Calculated properties

Cd2Zn4Se3S3 [P1, #1]; PET-OMAD-S (machine-learned potential); volume per atom 22.4 Å³/atom
Pt7Ag4 [C2/m, #12]; PBEsol; volume per atom 15.5 Å³/atom
Ca2Cu3AlGe4 [P-4m2, #115]; PBEsol; volume per atom 17.5 Å³/atom
Ba4N2HCl [R-3m]; PET-OMAD-S (machine-learned potential); volume per atom 25.0 Å³/atom
HfSnPt2Se8 [P2/m, #10]; r2SCAN+rVV10; volume per atom 23.8 Å³/atom
Sn6S5 [C2/m, #12]; r2SCAN; volume per atom 25.1 Å³/atom
Sb5BP6 [C2/m, #12]; PBEsol; volume per atom 21.0 Å³/atom
cobalt(III) chloride [P-31m, #162]; r2SCAN+rVV10; volume per atom 20.1 Å³/atom
B1 aluminum nitride; HSE12; volume per atom 8.1 Å³/atom; vs experimental value: AlN (P63mc): volume = 10.43 Å³/atom (diffraction)
Sc4W3S [Cmmm, #65]; r2SCAN; volume per atom 19.1 Å³/atom
ScBN2 [Pmma, #51]; r2SCAN+rVV10; volume per atom 10.0 Å³/atom
magnesium indium telluride [Ama2, #40]; MACE-MPA-0 (machine-learned potential); volume per atom 36.8 Å³/atom
Ba3BiAs4 [Immm, #71], uniaxial strain ∥ [001]: +1.5%; SevenNet-l3i5 (machine-learned potential); volume per atom 34.3 Å³/atom
SnGeS2Se2 [Cm, #8], (100) plane strained biaxially by -1%; HSE06+D3; volume per atom 22.9 Å³/atom
RbAlP [C2/m, #12], uniaxial strain ∥ [010]: +0.8%; PBEsol; volume per atom 25.3 Å³/atom
Ca3RhCu [P2_1/m, #11]; PBEsol; volume per atom 23.8 Å³/atom
CaMnRuSi2 [I-4m2], spins parallel; PBEsol; volume per atom 16.2 Å³/atom
BaLaFeNbO6 [I-4, #82]; MACE-MPA-0 (machine-learned potential); volume per atom 14.1 Å³/atom
CH3Cl3Sn [Pnma, #62], at p = 2 GPa; r2SCAN+D3(BJ); volume per atom 16.7 Å³/atom; vs experimental value: CH3Cl3Sn (Pnma) at ambient pressure: volume = 20.38 Å³/atom (293 K, diffraction)
MnP2 [P6/mmm]; MS0 (remark: not the ground state; doubtful: this method may have relaxed the cell to another structure than the given one); volume per atom 15.8 Å³/atom
Lu3C2 [P-3m1, #164]; r2SCAN+SOC; volume per atom 18.9 Å³/atom
Na2US3 [C2/m, #12]; PBEsol; volume per atom 22.2 Å³/atom
Cr3Pt2Pd5 [P4/mmm]; PBEsol; volume per atom 13.6 Å³/atom
Lu2NBi [P4/nmm, #129], at p = 2 GPa; HISS; volume per atom 21.4 Å³/atom